At the PBE+D3(BJ) level, a two-dimensional (2D) nanosheet of CdHgCl4 [C2/m, #12] (2 layers) shows a theoretical band gap of 2.56 eV.
At the LDA level, Te substituting for P in Na2Re2AsP [P4mm] (under +3% of biaxial strain in the (001) plane, 1 in 4) shows a density of states within about 0.4 eV of the Fermi level of 0.482 states/eV per atom.
At the HSE06@PBE level, Pb4MoWO10 [Cm] shows a theoretical band gap of 4.24 eV.
According to r2SCAN, P_{S} in B1 strontium sulphide (1 in 27) has a lattice constant a of 6.051 Å, a mean distance from the doped site to its 6 nearest neighbours of 3.066 Å and a change in volume per atom of 0.381 %.
At the PBEsol level, the (100) surface of GeSiO4 [Pmn21, #31] (4.2 Å film) shows a theoretical band gap of 0.45 eV.
According to PBE, Al_{Si} in willemite-II silicon nitride (16.7% Al) has a lattice constant a of 6.576 Å, a mean distance from the doped site to its 4 nearest neighbours of 1.853 Å and a change in volume per atom of 3.176 %.
At the PBEsol level, YScAl2N4 [Pmmm, #47] shows a hole mass (harmonic mean over directions) of 0.302 m_e and a highest zone-centre vibration of the computed cell of 719.1 cm⁻¹.
At the PBE level, Hf_{Sn} in a sheet of TiSn2S6 (1 in 6) (remark: doubtful: the cells may differ in a second way, such as a distortion that only some of them made, so their differences needn't come from the stated change) shows a height between the outermost atoms of 3.122 Å.
According to PBE, the (001) surface of RuNiGeSi [P21/m, #11] (6.5 Å film) has a surface energy of 1.49 J/m2.
At the HSE03 level, the (11-20) surface of MgZn3O4 [P3m1, #156] (8.1 Å film) shows a theoretical band gap of 3.07 eV. In the lab, MgZn3O4 (alloy, P63mc) shows a band gap of 3.83 eV (film, optical absorption).
According to PBE+D3, the (110) surface of KTl2Bi [Fm-3m, #225] (8.6 Å film) (remark: doubtful: it includes the strain energy of another functional's geometry) has a surface energy of 0.40 J/m2.
At the PBE level, Au [Fm-3m] shows a density of states within about 0.2 eV of the Fermi level of 0.280 states/eV per atom and a mean Fermi velocity of 13.57 10⁵ m/s.